Compound; Symmetry; Case; Theory; Result; lab value
cubic AlKRb2F6; #225; -; TASK; calculated excess of the least direct gap over the band gap in TASK 0.00 eV; -
tetragonal LuSbTe; #129; spin-paired calculation; DFT-r2SCAN; formation energy -1.10 eV per atom; -
Li2Sn5; P4/mbm; -; DFT-PBE; "density 5.96 g/cm³; energy above competing phases 4 meV/atom; cohesive energy 2.91 eV/atom; states at Fermi level 0.41 per eV per atom"; -
hexagonal BeOs3Lu2; #194; -; DFT-r2SCAN; volume 16.4 Å³ per atom; -
monoclinic CuTeSeCl; #14; -; r²SCAN+rVV10; volume 24.9 Å³ per atom; -
hexagonal Be2Hf; #191; -; DFT-r2SCAN; bulk modulus 131 GPa; -
tetragonal Re4LiO12; #139; -; DFT-r2SCAN; net magnetic moment 0.00 μB per atom; -
hexagonal Mn2Ba2Sb2O; #194; -; r²SCAN+rVV10; volume 27.1 Å³ per atom; volume = 27.50 Å³/atom (diffraction)
orthorhombic Ta2ZrB2C; #65; -; DFT-r2SCAN; volume 12.0 Å³ per atom; -
tetragonal W2Cr2Sr3O12; #115; -; DFT-HSE06; calculated band gap 2.92 eV; -
tetragonal MoTi5Si4; #83; -; DFT-r2SCAN; net magnetic moment 0.00 μB per atom; -
LaMgRh3Ga; P-6m2; -; DFT-r2SCAN; volume 17.9 Å³ per atom; -
trigonal GaPd2LiO6; #162; -; DFT-r2SCAN; formation energy -1.09 eV per atom; -
trigonal RhThP; #164; -; DFT-r2SCAN; volume 19.7 Å³ per atom; -
B2 PdAl; Pm-3m; -; DFT-r2SCAN; "shear modulus 60 GPa; Young's modulus 161 GPa"; -
CdRuBr6; C2; -; r²SCAN+rVV10; "largest atomic moment 1.33 μB; magnetisation 0.00 T; lead of parallel spins over the best other order -11.2 meV per magnetic atom"; -
trigonal V2Ni3S6; #162; -; DFT-r2SCAN; volume 15.2 Å³ per atom; -
monoclinic NbUCsO6; #14; -; r²SCAN+rVV10; formation energy -3.04 eV per atom; -
tetragonal CoLaSi; #129; -; DFT-r2SCAN; bulk modulus 48 GPa; -
KV3O6; C2/c; -; r²SCAN+U; "density 3.36 g/cm³; energy above competing phases 70 meV/atom"; -
hexagonal Ag2Y; #191; -; DFT-r2SCAN; formation energy -0.26 eV per atom; Ag2Y (I4/mmm): formation enthalpy = -79.8 kJ/mol, or -0.2757 eV/atom (high-temperature direct synthesis calorimetry)
Ba2LaRuO6; C2/m; -; DFT-r2SCAN; "spin polarisation of a current along its best direction 0.0 %; largest altermagnetic splitting 0.00 eV; mean altermagnetic splitting 0.000 eV"; -
UO2(O2)·4H2O; C2/c; -; r²SCAN+rVV10; net magnetic moment 0.00 μB per atom; -
triclinic Fe2NaO4; #2; -; DFT-r2SCAN; volume 11.8 Å³ per atom; -